## C49 TiSi2 (Cmcm), (001) surface, 3.6 Å film
PBEsol results
remark: doubtful
D(E) averaged from about 0.2 eV below to about 0.2 eV above E_F: 0.651 states/eV per atom

## TiVS2 (Pmc21, no. 26)
LDA results
D(E) averaged from about 0.2 eV below to about 0.2 eV above E_F: 0.609 states/eV per atom

## Cu2Al3 (R-3m), (10-11) surface, 4.9 Å film
PBE results
remark: doubtful
D(E) averaged from about 0.2 eV below to about 0.2 eV above E_F: 0.287 states/eV per atom

## L10 NiPt (P4/mmm, no. 123)
LDA results
D(E) averaged from about 0.2 eV below to about 0.2 eV above E_F: 1.625 states/eV per atom
mean magnitude of the group velocity on the Fermi surface: 3.065 10⁵ m/s
spin polarisation in the vicinity of the Fermi level: -51.60 %
maximum atom-resolved spin moment: 0.742 μ_B
expt.: Ni0.5Pt0.5 (alloy, Fm-3m): ordered moment = 0.28 μB (for Ni, magnetic diffuse neutron scattering)

## Ti2W3 (C2/m, no. 12), (100) face, d_slab = 6.4 Å
PBE results
D(E) averaged from about 0.2 eV below to about 0.2 eV above E_F: 1.235 states/eV per atom

## SnPbGe2 (Pmn21, no. 31)
LDA results
remark: doubtful
D(E) averaged from about 0.2 eV below to about 0.2 eV above E_F: 0.096 states/eV per atom

## Ge (P63/mmc), (0001) surface, 12.4 Å film
PBEsol results
D(E) averaged from about 0.2 eV below to about 0.2 eV above E_F: 0.464 states/eV per atom

## CoNiAl2 (P4/mmm), (110) surface, 6.0 Å film
LDA results
D(E) averaged from about 0.2 eV below to about 0.2 eV above E_F: 0.679 states/eV per atom

## Hf2MnCo (P4/mmm, no. 123), (110) face, d_slab = 6.6 Å
PBEsol results
remark: doubtful
D(E) averaged from about 0.2 eV below to about 0.2 eV above E_F: 1.550 states/eV per atom

## NiCu, (001)-oriented slab, roughly 8 Å in thickness, corresponding to a {311} face of the cubic parent
r2SCAN results
D(E) averaged from about 0.2 eV below to about 0.2 eV above E_F: 1.157 states/eV per atom

## Ta2NbC3 (Immm, no. 71), (010) face, d_slab = 4.4 Å
LDA results
remark: doubtful
D(E) averaged from about 0.2 eV below to about 0.2 eV above E_F: 0.370 states/eV per atom

## BaNa9 (P-6m2, no. 187), (11-20) face, d_slab = 3.9 Å
WC results
D(E) averaged from about 0.2 eV below to about 0.2 eV above E_F: 0.532 states/eV per atom

## LiAg (R-3m, no. 166), (10-10) face, d_slab = 5.1 Å
PBE results
D(E) averaged from about 0.2 eV below to about 0.2 eV above E_F: 0.368 states/eV per atom

## PdPtSbSn (P3m1, no. 156), (11-20) face, d_slab = 4.1 Å
PBE results
D(E) averaged from about 0.2 eV below to about 0.2 eV above E_F: 0.300 states/eV per atom

## AgCuAl2 (P4mm)
PBE+D3(BJ) results
D(E) averaged from about 0.2 eV below to about 0.2 eV above E_F: 0.370 states/eV per atom

## HfZr2TiN2 (Amm2, no. 38), (010) face, d_slab = 15.4 Å
PBE results
D(E) averaged from about 0.2 eV below to about 0.2 eV above E_F: 0.748 states/eV per atom